According to rVV10, Dy2O3 (Ia-3) has a lattice parameter a of 10.720 angstrom. In experiments on it, a = 10.667 Å (cubic C-type (bixbyite)). At the BEEF-vdW level, the potassium copper thorium sulfide K3Cu3Th2S7 (Cmcm, No. 63) shows a V/N of 24 Å³/atom. When K3Cu3Th2S7 (Pbcn) is measured, the volume is 23.32 Å³/atom (273 K, diffraction). According to HSE06+D3, the barium zinc vanadium oxide Ba2ZnV2O8 (P2_1/c, No. 14) has a V/N of 15 Å³/atom. When it is measured, the volume is 15.12 Å³/atom (diffraction). According to PBE+D3, the titanium gallium nitride Ti2GaN (P6_3/mmc, No. 194) has a B0 of 173 GPa. Experimentally, it has a bulk modulus of 189 GPa (hexagonal, fit to compression data up to about 50 GPa). According to HISS, PdSe (P42/mbc) (on the r2SCAN structure) has a theoretical minimum direct energy gap of 1.39 eV. At the SCAN level, L12 Pt3Y shows an enthalpy of formation of -1.1 eV per atom. When it is measured, the formation enthalpy is -347.6 kJ/mol, or -0.9007 eV/atom (direct synthesis calorimetry). At the B3LYP level, ferberite (FeWO4) (P2/c) shows a lattice parameter a of 4.787 angstrom, a unit-cell parameter b of 5.784 angstrom, a cell length c of 5.028 angstrom and an angle between the a and c axes of 89.73 °. Measurements on FeWO4 (P2/c) find a = 4.742, b = 5.722, c = 4.971 Å (synchrotron powder XRD, on the paper's own axes). According to r2SCAN meta-GGA, half-Heusler MnNiSb (F-43m) has a lattice parameter a of 5.896 angstrom. In experiments on it, a = 5.9 Å (C1). At the rev-vdW-DF2 level, Ir shows a lattice parameter a of 3.855 angstrom. As measured, it has a = 3.84 Å. At the r2SCAN+rVV10, corrected for spin-orbit coupling level, marcasite-type OsP2 (Pnnm) shows a theoretical minimum direct energy gap of 1.07 eV. According to rVV10, Mg3SrSiN4 (I4_1/a, No. 88) has an enthalpy of formation of -1.1 eV per atom. At the RPBE level, rock-salt CaSe (Fm-3m) shows a TO phonon frequency at Γ of 156 1/cm. In the lab, CaSe (Fm-3m) shows a zone-centre TO phonon of 168 cm⁻¹. According to r2SCAN0, spinel-type K2CdC4N4 has a G (polycrystalline average) of 3.24 GPa, an E_iso of 9.13 GPa, an isotropic transverse contraction ratio of 0.410, an elastic stiffness coefficient c11 of 22.4 GPa, an elastic stiffness coefficient c12 of 14.2 GPa and an elastic stiffness coefficient c13 of 14.2 GPa. At the SCAN level, CsCl-type MgY shows an elastic stiffness coefficient c33 of 59.8 GPa, an elastic stiffness coefficient c44 of 44.2 GPa and an elastic stiffness coefficient c66 of 44.2 GPa. Experiment gives it a C44 of 39 GPa. According to RPBE, perovskite CoHoO3 has a V/N of 11 Å³/atom. Experiment gives it a volume of 10.27 Å³/atom (diffraction). At the BLYP level, SrSeO4 (P21/c) shows a lattice parameter a of 7.067 angstrom, a unit-cell parameter b of 7.551 angstrom, a cell length c of 8.851 angstrom and an angle between the a and c axes of 126.58 °. In the lab, SrSeO4 (P21/c) shows b = 7.34 Å (single crystal, single-crystal X-ray diffraction, on the paper's own axes). At the rVV10 level, monazite-type CePO4 shows a Ce spin moment of 0.94 Bohr magnetons. At the revPBE+D3 level, rocksalt CrN shows a Cr spin moment of 2.02 Bohr magnetons. Experiment gives CrN (Fm-3m) an ordered moment of 2.4 μB (for Cr, in the orthorhombic phase below the Néel point, by neutron diffraction). At the rev-vdW-DF2 level, cubic BaF2 (Fm-3m, No. 225) shows an elastic stiffness coefficient c33 of 91.1 GPa, an elastic stiffness coefficient c44 of 24.6 GPa and an elastic stiffness coefficient c66 of 24.6 GPa. In experiments on BaF2 (Fm-3m), the C44 is 25.68 GPa (single crystal, 298 K). According to GGA-PBEsol, pyrochlore Ti2Y2O7 (Fd-3m, No. 227) (remark: the highest polar mode's) has a TO phonon frequency at Γ of 530 1/cm. According to r2SCAN+D4, B6P (R-3m, No. 166) has a V/N of 9 Å³/atom. At the MS2 level, the yttrium gallium oxide Y3Ga5O12 (Ia-3d, No. 230) shows a V/N of 12 Å³/atom. When Y3Ga5O12 (Ia-3d) is measured, the volume is 11.55 Å³/atom (diffraction). At the LAK level, C15 Zn2Zr (Fd-3m, No. 227) shows a longitudinal sound velocity of 5.30 km/s, a transverse elastic wave velocity of 3.17 km/s and a Debye temperature of 403 K. Experimentally, it has a Debye temperature of 327 K (cubic Laves, MgCu2 type, calorimetric, low-temperature heat capacity). At the AM05 level, L12 IrMn3 (Pm-3m, No. 221) shows a Mn spin moment of 2.22 Bohr magnetons. Measurements on it find an ordered moment of 2.6 μB (L12 (AuCu3 type), for Mn). At the optB88-vdW level, Na2O (Fm-3m) shows a V/N of 14 Å³/atom. In the lab, Na2O (Fm-3m) shows a volume of 14.25 Å³/atom (diffraction). At the revTPSS level, the yttrium boride YB6 (Pm-3m, No. 221) shows a G (polycrystalline average) of 82.1 GPa, an E_iso of 213 GPa, an isotropic transverse contraction ratio of 0.299, an elastic stiffness coefficient c11 of 473 GPa, an elastic stiffness coefficient c12 of 28.7 GPa and an elastic stiffness coefficient c13 of 28.7 GPa. As measured, YB6 (Pm-3m) has a Young's modulus of 383 GPa. According to revTPSS, intermetallic FeGa3 (P4_2/mnm, No. 136) has an enthalpy of formation of -0.3 eV per atom. In the lab, it shows a formation enthalpy of -99.2 kJ/mol (powder, 298 K, direct synthesis calorimetry). At the optB88-vdW level, zinc-blende ZnSe (F-43m) shows a lattice parameter a of 5.724 angstrom. In experiments on ZnSe (F-43m), a = 5.668 Å (300 K). According to GGA-PBE, hcp Gd (P63/mmc) has a Gd spin moment of 7.26 Bohr magnetons. In the lab, it shows an ordered moment of 6.44 μB (single crystal, for Gd, local 4f moment by spin density integration, below saturation at unstated measurement temperature, excludes conduction electron polarization, polarized neutron diffraction). At the PET-OMat (a learned potential that was trained on PBE), at its own relaxed structure and not DFT's level, YAl2 (Fd-3m) shows an enthalpy of formation of -0.5 eV per atom. Experimentally, it has a formation enthalpy of -160.4 kJ/mol (Calvet calorimetry). According to vdW-DF-cx, β-GeS2 (P2_1/c, No. 14) has an enthalpy of formation of -0.3 eV per atom. Experiment gives it a formation enthalpy of -125 kJ/mol (at 298 K, by fluorine bomb calorimetry). According to r2SCAN meta-GGA, SmPO4 (P21/c) has a low-frequency dielectric constant of 11. Experimentally, SmPO4 (P21/c) has a static permittivity of 11.1 (ceramic, at microwave frequency).